Computed values

When D022 NbAl3 (I4/mmm, tetragonal) is calculated with OFR2, the ΔEf is -0.45 eV per atom.

When XA-type Fe2CoSi is calculated with DFT (PBEsol), the ΔEf is -0.40 eV per atom.

Measurements on HfPt (Cmcm) find a formation enthalpy of -226 kJ/mol (experimental value quoted from Gachon et al.). When B33 HfPt is calculated with vdW-DF2, the ΔEf is -1.14 eV per atom.

Experimentally, RbI (Fm-3m) has a formation enthalpy of -334 kJ/mol (cubic, 298 K). We ran B3LYP on rock-salt RbI and found that its ΔEf is -1.73 eV per atom.

When MoPt (Pmma) is calculated with r²SCANh, the ΔEf is -0.36 eV per atom.

Measurements on NbB2 (P6/mmm) find a formation enthalpy of -247 kJ/mol (298 K, oxygen bomb calorimetry). When AlB2-type NbB2 (P6/mmm) is calculated with r²SCANh, the ΔEf is -0.78 eV per atom.

When Tl4PbTe3 (I4/mcm) is calculated with r²SCAN+rVV10, the ΔEf is -0.39 eV per atom.

Experiment gives AuIn2 (Fm-3m) a formation enthalpy of -18 kcal/mol (298.15 K). We ran DFT (r2SCAN) on cubic AuIn2 (Fm-3m, cubic) and found that its ΔEf is -0.31 eV per atom.

When tetragonal Na2Ti2As2O (I4/mmm, tetragonal) is calculated with DFT (r2SCAN), the ΔEf is -1.45 eV per atom.

We ran rev-vdW-DF2 on weissbergite (TlSbS2) and found that its ΔEf is -0.38 eV per atom.

We ran PBE0 on orthorhombic CsCdAuS2 (Cmme, orthorhombic) and found that its ΔEf is -0.84 eV per atom.

When PtSb2 (Pa-3) is measured, the formation enthalpy is -159.6 kJ/mol (powder, high-temperature direct synthesis calorimetry). When pyrite-type PtSb2 is calculated with hybrid DFT (HSE06), the ΔEf is -0.61 eV per atom.